| formula | symmetry | case | theory | remark | result | lab value |
|---|---|---|---|---|---|---|
| A15 V3Si | Pm-3n | Zn substituting for Si, 25% Zn | r²SCAN | doubtful | density of states N(E) averaged over approximately E_F ± 0.4 eV 1.186 states/eV per atom | - |
| trigonal InAl2As3 | P3m1 | neutral As-site vacancy (V_As) (next to 3 Al and 1 In), 54-atom supercell | PBEsol | - | average outward displacement of the defect's nearest neighbors -0.159 Å; largest displacement of a host atom 0.962 Å | - |
| orthorhombic CsCuO | Cmcm | - | PBEsol | - | atomic volume 25.2 Å3/atom | volume 25.60 Å³/atom (diffraction) |
| monoclinic GaAlNAs | Pm | substitutional S impurity at the As site (S_As) (next to 3 Al and 1 Ga), 25% S-doped | PBEsol | - | density of states N(E) averaged over approximately E_F ± 0.4 eV 0.142 states/eV per atom | - |
| GeSe2 | - | substitutional Zr impurity at the Ge site (Zr_Ge) in a sheet, substitution level 1/12 | PBE | - | vacuum work function 5.72 eV | - |
| orthorhombic TiVSi4 | Amm2 | - | SevenNet-0 (machine-learned potential) | - | E_f -0.48 eV/atom | - |
| L10 CoNi | - | (110)-oriented surface, d_slab = 5.1 Å | PBEsol | - | avg. NN distance r_NN 2.401 Å; vertical distance between the film's topmost and bottommost nuclei 3.387 Å; shortest interatomic distance 2.393 Å | - |
| Co2Ni3Al5 | Cmmm | neutral Al-on-Ni antisite (site 1 of 2), 40-atom cell | r²SCAN+rVV10 | - | density of states N(E) averaged over approximately E_F ± 0.4 eV 0.442 states/eV per atom | - |
| monoclinic LuTaO4 | P2/c | (001)-oriented surface, d_slab = 10.5 Å | PBE+rVV10L | - | E_vac − E_CBM 3.06 eV | - |
| B12AsP | R3m | - | PBEsol | doubtful | reciprocal of the direction-averaged inverse hole effective mass 0.732 m₀ | - |
| tetragonal Ti2SnSiO8 | I-4m2 | - | r²SCAN | - | atomic volume 10.8 Å3/atom | - |
| Hf3TaSe8 | C2/m | - | LDA | doubtful: it includes the strain energy of another functional's geometry | E_f -1.21 eV/atom | - |
| monoclinic Sc2Zn2InGaO8 | Cm | neutral Sc-site vacancy (V_Sc) (site 2 of 2), pure-element reservoirs, 28-atom supercell | PBEsol | - | E_f 11.69 eV | - |
| monoclinic WMoTe4 | P21/m | substitutional Sb impurity at the Te site (Sb_Te) (site 1 of 4), 12.5% Sb-doped | r²SCAN+rVV10 | - | density of states N(E) averaged over approximately E_F ± 0.4 eV 0.297 states/eV per atom | - |
| rhombohedral NbVC2 | R-3m | neutral interstitial N atom (N_i), pure-element reservoirs, 28-atom supercell | PBE | doubtful: it includes the strain energy of another functional's geometry | E_f 2.95 eV | - |
| orthorhombic Ti3WAl8 | Amm2 | substitutional vanadium impurity at the Ti site (site 2 of 3), substitution level 1/9 | PBEsol | - | energy of substitution 0.80 eV | - |
| trigonal NaLi5P2 | P3m1 | (11-20)-oriented surface, d_slab = 8.6 Å | MACE-MPA-0 (machine-learned potential) | - | specific surface energy 0.56 J m-2 | - |
| hexagonal Rb3Bi | P63/mmc | (0001)-oriented surface, d_slab = 5.8 Å | PBE | - | avg. NN distance r_NN 3.868 Å; vertical distance between the film's topmost and bottommost nuclei 3.962 Å; shortest interatomic distance 3.774 Å | - |
| hexagonal WS2 | - | - | rVV10 | - | theoretical widest gap in the density of states around E_F 0.943 eV; theoretical gap between the highest occupied and lowest unoccupied levels 0.943 eV | band gap 1.3 eV (approximate) |
| orthorhombic FePtNi2 | Pmmm | (110)-oriented surface, d_slab = 8.4 Å | PBEsol | - | vacuum work function 5.24 eV | - |
| hexagonal NaBaBi | P-62m | - | PBE+D3(BJ) | - | theoretical band gap 0.40 eV | - |
| monoclinic Ti2SiGe | P2/m | substitutional Zn impurity at the Ge site (Zn_Ge), 1 in every 6, with +1.5% equibiaxial strain parallel to (001) in the ordered crystal's frame | PET-OMAD-S (machine-learned potential) | - | energy of substitution 0.32 eV | - |
| rhombohedral AlNbN2 | R-3m | - | PET-MAD-S 1.6 (machine-learned potential) | - | atomic volume 9.5 Å3/atom | - |
| Janus PtSSe | - | neutral Pt-site vacancy (V_Pt), pure-element reservoirs, 27-atom supercell | PET-OMat-S (machine-learned potential) | doubtful: it includes the strain energy of another functional's geometry | E_f 2.19 eV | - |
| 1T-TiSe2 | P-3m1 | sheet, 5 layers | PBE+D3(BJ) | - | cleavage energy 0.62 J m-2 | - |
| monoclinic PtNiGeSi | P21/m | (010)-oriented surface, d_slab = 5.3 Å | PBEsol | - | avg. NN distance r_NN 2.305 Å; vertical distance between the film's topmost and bottommost nuclei 3.676 Å; shortest interatomic distance 2.216 Å | - |
| monoclinic ZrTi5N6 | C2/m | (010)-oriented surface, d_slab = 13.7 Å | LDA | - | vacuum work function 3.58 eV | - |
| Ti2HfCN2 | P3m1 | neutral Ti vacancy (next to 6 N), under +2.4% of biaxial strain in the (0001) plane, 24-atom cell | PBEsol | - | average outward displacement of the defect's nearest neighbors 0.103 Å; largest displacement of a host atom 0.105 Å | - |
| trigonal MgZnTe2 | P3m1 | (11-20)-oriented surface, d_slab = 8.8 Å | r²SCAN | - | E_vac − E_CBM 3.10 eV | - |
| orthorhombic Ti2NiSn | Ama2 | (100)-oriented surface, d_slab = 4.6 Å | PBEsol | - | total DOS at the Fermi energy 1.460 states/eV per atom | - |
| Cd4Hg4Te7Se | P3m1 | - | PBEsol | - | CdHgTe2–CdHgSe2 mixing energy (P3m1 endmembers as reference) 0.934 meV atom⁻¹ | - |
| rhombohedral RhPt | R-3m | (11-20)-oriented surface, d_slab = 8.2 Å | PBEsol | - | vacuum work function 5.15 eV | - |